Computed values

DFT-PBEsol predicts that trigonal GaAl<sub>2</sub>N<sub>2</sub>As (P3m1) has a calculated band gap of 0.00 eV.
DFT (LDA) gives a 2D sheet of Bi<sub>4</sub>S<sub>3</sub>Se<sub>3</sub> a calculated band gap of 0.75 eV.
As measured, unstrained W2C (orthorhombic, Pbcn) has a band gap of 0 eV (metallic, no gap). DFT-PBE gives ε-tungsten hemicarbide (ε<sub>biax</sub> = +1.2% in the (10-10) plane) a calculated band gap of 0.00 eV.
DFT-PBE predicts that monoclinic HfSnS<sub>4</sub> (Pc) has a calculated band gap of 0.40 eV.
DFT-PBE gives monoclinic ScInGa<sub>2</sub>O<sub>6</sub> (Cm) ((001)-plane biaxial strain: +2%, cell clamped out of plane) a calculated band gap of 1.62 eV.
DFT (LDA) gives W3N8 (Cmmm) (+1% biaxial strain in the (100) plane) a calculated band gap of 0.00 eV.
When unstrained LaGaO3 (Pnma) is measured, the band gap is 4.4 eV. DFT-PBEsol predicts that LaGaO3 (Imma) (-0.8% biaxial strain in the (010) plane) has a calculated band gap of 3.56 eV.
DFT-PBEsol gives orthorhombic In<sub>4</sub>PSb<sub>3</sub> (Pmm2) (ε_[001] = +3.6%, uniaxial) a calculated band gap of 0.00 eV.
Experiment gives GaAlO3 (alloy, R-3c) a band gap of 6.45 eV (film, XPS energy-loss onset). DFT-r2SCAN gives rhombohedral GaAlO<sub>3</sub> (R32) a calculated band gap of 4.96 eV.
In the lab, unstrained FeSi (B20 cubic chiral, P213) shows a band gap of 0.06 eV (single crystal, electrical resistivity). DFT (LDA) gives ε-iron monosilicide (P2<sub>1</sub>3) ((111)-plane biaxial strain: +1%, cell clamped out of plane) (remark: doubtful: the gap is so narrow that the bands may be crossed or inverted) a calculated band gap of 0.12 eV.
In experiments on RbLaS2 (R-3m), the band gap is 3.84 eV (doped, band edge in photoluminescence excitation). DFT-PBE predicts that RbLaS2 (R-3m) (uniaxial strain ε = -1.6% along [0001]) has a calculated band gap of 2.63 eV.
GW (G0W0@PBE) predicts that monoclinic SnGe<sub>2</sub>O<sub>6</sub> (C2) has a calculated band gap of 4.66 eV.
PBE0@PBE predicts that K2CaC2O6 (R-3m) (-1% biaxial strain in the (10-10) plane) has a calculated band gap of 7.33 eV.
DFT-PBE gives hexagonal ZrCrN<sub>2</sub> (P-6m2) (lattice fixed to that of ZrMoN<sub>2</sub>) (remark: doubtful) a calculated band gap of 0.00 eV.
AM05 gives tetragonal scandium orthotantalate (ScTaO<sub>4</sub>) (I-4m2) (ε_[100] = +3%, uniaxial) a calculated band gap of 2.52 eV.
HSE06+D3(BJ) predicts that trigonal InGa<sub>3</sub>Se<sub>4</sub> (P3m1) (ε_[11-20] = -1.2%, uniaxial) has a calculated band gap of 1.48 eV.